Calculated properties

| Crystal | Symmetry | Case | Functional | Remark | Result | measured |
|---|---|---|---|---|---|---|
| tetragonal copper zinc tin sulphide (Cu2ZnSnS4) | I-42m | - | r2SCAN+rVV10 | - | K0 81 GPa | Cu2ZnSnS4 (ordered kesterite, I-4): bulk modulus 74 GPa (300 K, high-pressure powder XRD) |
| CoNiAl2 | P4/mmm | - | r2SCAN | - | largest atomic magnetic moment 0.77 Bohr magnetons; saturation magnetic polarisation Js 0.18 T; absolute spin polarisation at the Fermi level 23 %; min(E_non-FM) − EFM 11 meV per magnetic atom | - |
| CsSmCdTe3 | Cmcm | (010) surface | r2SCAN+D3 | 4f levels left out | depth of the valence band maximum below the vacuum level in semilocal DFT 2.93 eV; χ (semilocal DFT) 1.10 eV | - |
| orthorhombic AlLa3C3(101) slab | Pmma | - | r2SCAN+D4 | - | specific surface energy 0.99 J/m^2 | - |
| LiCa2LaZr4As8O32 | I-42m | element: Li | a learned potential, harmonic, on a structure that the potential relaxed and DFT didn't | - | lowest zone-center optical phonon frequency (MLIP, imaginary shown as negative) 65 cm-1; ML-potential frequency of the top Gamma-point phonon excluding the LO shift 971 cm-1; lowest phonon frequency at cell-doubling wavevectors from a machine-learning potential (negative if imaginary) 47 cm-1; largest imaginary phonon frequency from a machine-learning potential (given as negative, 0 if none) 0 cm-1; upper limit of the phonon spectrum predicted by an ML potential 994 cm-1; mean phonon frequency ⟨ω⟩ (MLIP) 413 cm-1 | - |
| tetragonal AlTi4Si7 | I-4m2 | - | r2SCAN | - | crystal density 4.00 g/cm³; decomposition energy (negative if stable) -9 meV per atom; atomisation energy per atom 5.14 eV atom⁻¹; density of states at the Fermi energy 0.27 per eV per atom | - |
| tetragonal V2SiO5 | I41/amd | - | r2SCAN | - | net magnetic moment μ 0.00 μ_B/atom | - |
| MgBeSe2 | I-42d | - | r2SCAN | - | r2SCAN electronic dielectric constant 4.94 | - |
| orthorhombic PdNbSi(210) slab | Pnma | - | r2SCAN | on (210), next to Nb | energy barrier for CH4 dissociation from the molecularly adsorbed state (r²SCAN) 0.98 eV; r2SCAN E_act for surface dissociation of CH4 (gas-phase initial state) 0.726 eV; r2SCAN transition-state energy for CH4 dissociation 0.73 eV | - |
| monoclinic SrBaSiS4 | P21/m | - | an estimate of Ce³⁺'s light (PBEsol ΔSCF and a learned potential's force constants) | - | estimated ΔE_Stokes(Ce³⁺) 0.57 eV; estimated FWHM of each of the two Ce³⁺ emission bands at 300 K 292 meV | - |
| Sr5Fe5O14 | C2/m | (111) surface | r2SCAN | - | specific surface energy 1.12 J/m^2 | - |
| tetragonal AlZn2Hf(221) slab | P4/mmm | - | r2SCAN | - | specific surface energy 1.96 J/m^2 | - |
| rhombohedral RhSc3O6 | R-3 | - | HSE06 | - | Heyd–Scuseria–Ernzerhof (HSE06) bulk modulus B 197 GPa; shear modulus calculated with the HSE06 hybrid functional 79 GPa; HSE06 Young's modulus 209 GPa | - |
| cubic SnHfCu2(110) slab | Fm-3m | - | r2SCAN | on (110), O next to Hf, H to Cu and Hf | energy barrier for H2O dissociation from the molecularly adsorbed state (r²SCAN) 0.46 eV; r2SCAN transition-state energy for H2O dissociation -0.577 eV; r²SCAN co-adsorption energy of adjacent H2O fragments -2.30 eV | - |
| Ni5B2 | C2/c | (11-1) surface, no spin | PBEsol | - | vacuum work function 4.96 eV | - |
| monoclinic Au4Mg5Ge | C2/m | neutral vacancy on the Mg sublattice (VMg) | r2SCAN | - | change in net magnetic moment per vacancy 0.00 Bohr magnetons | - |
| tetragonal Hf4MgN5 | I4/m | - | r2SCAN | - | surface formation energy of the most favourable termination of the easiest face at the N-rich extreme 1.64 J/m^2; N-rich-limit work function ϕ of the energetically favoured termination of the easiest-to-form face 2.10 eV | - |
| tetragonal MoZrO4 | I41/amd | - | harmonic phonons (r2SCAN+U, with PBEsol+U's Born charges) | - | lowest ω_opt(Γ) (r2SCAN+U, < 0 if imaginary) -63 cm-1; max. phonon frequency at q = 0 (r2SCAN+U, without NAC) 687 cm-1; minimum phonon frequency over cell-doubling q-points calculated with r2SCAN+U (negative values indicate imaginary modes) 79 cm-1; frequency of the most unstable phonon mode from r²SCAN+U (negative, or 0 if all modes are stable) -63 cm-1; highest r2SCAN+U phonon frequency 693 cm-1 | - |
| ZrFe6Sn6 | P6/mmm | (10-11) surface | r2SCAN | - | vacuum work function 4.39 eV | - |
| monoclinic Sn2Be2AsP3 | C2 | - | HSE06 | - | calculated Eg (direct) 1.62 eV; calculated electronic band gap Eg with SOC included 1.45 eV | - |
| triclinic Sr6CaHfB6O19 | P1 | non-spin-polarized | r2SCAN | - | crystal density 4.40 g/cm³; atomisation energy per atom 6.35 eV atom⁻¹ | - |
| CrZr15O32 | P1 | - | r2SCAN | the magnetic order is undecided | largest atomic magnetic moment 1.80 Bohr magnetons; saturation magnetic polarisation Js 0.04 T; min(E_non-FM) − EFM 0.0 meV per magnetic atom | - |
| orthorhombic AlFeHf | Cmcm | - | r2SCAN | - | mean E_vac for a set of vacancies 2.69 eV | - |
| monoclinic TiHf5N6 | C2/m | - | r2SCAN | - | crystal density 12.55 g/cm³; decomposition energy (negative if stable) 40 meV per atom; atomisation energy per atom 7.32 eV atom⁻¹; density of states at the Fermi energy 0.32 per eV per atom | - |
| HfRh6SiP3 | P-6 | (20-21) surface | r2SCAN | - | specific surface energy 1.67 J/m^2 | - |
| monoclinic GaMnF5(11-2) slab | C2/c | - | r2SCAN | - | specific surface energy 0.43 J/m^2 | - |
| Mg2Pd5Cu | Pbam | - | r2SCAN | - | E_ads(H) from r2SCAN -0.69 eV; E_ads(S) from r2SCAN -1.595 eV; hydrogen adsorption energy minus sulfur adsorption energy with the r2SCAN meta-GGA functional 0.91 eV | - |
| tetragonal In2CuSe4 | I-4 | - | r2SCAN+rVV10 | - | shear modulus G 14 GPa; elastic modulus (E) 37 GPa | - |
| rhombohedral Sc3S2 | R-3m | - | r2SCAN | - | largest atomic magnetic moment 0.24 Bohr magnetons; saturation magnetic polarisation Js 0.10 T; absolute spin polarisation at the Fermi level 37 %; min(E_non-FM) − EFM 6 meV per magnetic atom | - |
| trigonal Co3Fe2Ge(11-20) slab | P-3m1 | - | r2SCAN | - | specific surface energy 2.24 J/m^2 | - |
| rhombohedral TaZr3Se8 | R-3m | - | r2SCAN+D4 | - | sliding energy barrier 2.13 meV/Å^2; interlayer sliding barrier (at the harder gap if there are two) 2.13 meV/Å^2 | - |
| GaTi2N MAX phase | - | - | r2SCAN | - | fully quasi-harmonic mean linear thermal expansivity at T = 300 K computed with r2SCAN 8.3 10⁻⁶/K; fraction of the positive contribution to thermal expansion canceled by modes with negative Grüneisen parameters at 300 K (r2SCAN) 0.00 % | - |